Simulation summary

Crystal & Space group & Functional & Calculated bandgap energy [eV] & lab value \\
\hline
ThNi2Be2C & I4/mmm & r2SCAN & 0.0 & - \\
NaTl2BiCl6 (sodium thallium bismuth chloride) & Fm-3m & HSE06 & 4.4 & - \\
SrSiH & Cmcm & r²SCAN+rVV10 & 0.0 & - \\
Ba2HfSnO6 (barium hafnium tin oxide) & P4/mmm & HSE06 & 5.2 & - \\
MnGeTe2 & Pm & r²SCAN+rVV10 & 0.3 & - \\
KGa2I3Br4 & P-1 & r²SCAN+rVV10 & 3.3 & - \\
Cs2Te2 (cesium telluride) & Immm & HSE06 & 1.6 & - \\
ordoñezite (ZnSb2O6) & - & HSE06 & 2.9 & optical gap 3.38 eV (the weak onset of a forbidden direct transition, at an unstated temperature, from a Tauc plot, on a single crystal) \\